Computed values

Within optB86b-vdW, cubic perovskite CsCaCl₃ in Pm3̄m, cubic is found to have a volume of 30.9 Å³ per atom.
Within r²SCAN+D3, CrB-type NbB in Cmcm is found to have a volume of 11.3 Å³ per atom. When NbB (Cmcm) is measured, the volume is 11.39 Å³/atom (diffraction).
Within revPBE, PbSiO3 in P2/c is found to have a volume of 16.5 Å³ per atom. As measured, it has a volume of 14.79 Å³/atom (diffraction).
Within DFT (PBE), FeB-type YNi is found to have a volume of 20.3 Å³ per atom. In the lab, it shows a volume of 20.34 Å³/atom (diffraction).
Within revTPSS, PrPt intermetallic in Pnma, orthorhombic is found to have a volume of 23.9 Å³ per atom.
Within vdW-DF3-opt2, Cs2KMnF6 in Fm-3m is found to have a volume of 18.2 Å³ per atom.
Within DFT (PBE), cubic Hf₃N₄ in I4̄3d, cubic is found to have a volume of 10.9 Å³ per atom. In experiments on it, the volume is 10.75 Å³/atom (diffraction).
CaTaO₂N in Pmc2₁, orthorhombic was studied in revTPSS, where its volume equals 12.3 Å³ per atom.
In(OH)₃ in R3̄, rhombohedral was studied in DFT (PBE), where its volume equals 9.4 Å³ per atom.
Within optB86b-vdW, full-Heusler LiPd₂Ge is found to have a volume of 13.7 Å³ per atom.
Within DFT (PBEsol), K₂Ce(PO₄)₂ in I4₁/amd, tetragonal is found to have a volume of 16.0 Å³ per atom. When it is measured, the volume is 15.86 Å³/atom (diffraction).
Within DFT (PBEsol), filled skutterudite CeFe₄P₁₂ is found to have a volume of 13.4 Å³ per atom.
Within r²SCAN+D4, Ca₂MgSi₂O₇ in P4̄2₁m, tetragonal is found to have a volume of 12.6 Å³ per atom. Experiment gives it a volume of 12.93 Å³/atom (diffraction).
Zr₂Ag intermetallic in I4/mmm, tetragonal was studied in PBE+D3, where its volume equals 20.6 Å³ per atom. When it is measured, the volume is 21.08 Å³/atom (diffraction).
Zn₃In₂S₆ (zinc indium sulfide) in P3m1, trigonal was studied in DFT (PBE), where its volume equals 22.3 Å³ per atom. Experiment gives it a volume of 22.29 Å³/atom (diffraction).
LaNiO2 in P4/mmm was studied in PBE+U, where its volume equals 13.7 Å³ per atom.
CaMn₂O₄ (calcium manganese oxide) in Pbcm, orthorhombic was studied in HSEsol, where its volume equals 10.6 Å³ per atom. When it is measured, the volume is 10.64 Å³/atom (2 K, diffraction).
Sn₂P₂Se₆ in P2₁/c, monoclinic was studied in DFT (PBEsol), where its volume equals 24.6 Å³ per atom. When Sn2P2Se6 (P21/c) is measured, the volume is 25.23 Å³/atom (diffraction).
Within optB88-vdW, delafossite CuGaO₂ is found to have a volume of 11.3 Å³ per atom. Experiment gives CuGaO2 (R-3m) a volume of 11.32 Å³/atom (diffraction).
Within r²SCAN+rVV10, at 300 K with vibrations, HgIn2Te4 in I-42m is found to have a volume of 35.3 Å³ per atom. As measured, HgIn2Te4 (I-4) has a volume of 33.81 Å³/atom (diffraction).
hexagonal YSi₂ was studied in LAK, where its volume equals 19.2 Å³ per atom. Experiment gives it a volume of 17.71 Å³/atom (diffraction).
Within vdW-DF-cx, paraelectric RbH₂PO₄ in I4̄2d, tetragonal is found to have a volume of 13.0 Å³ per atom. In the lab, RbH2PO4 (Fdd2) shows a volume of 13.04 Å³/atom (diffraction).
Mo5Ge3 in P63/mcm was studied in PET-OMat (a learned potential that was trained on PBE), at its own relaxed structure and not DFT's, where its volume equals 15.4 Å³ per atom.
columbite CaNb₂O₆ was studied in vdW-DF3-opt2, where its volume equals 12.5 Å³ per atom. When it is measured, the volume is 12.41 Å³/atom (diffraction).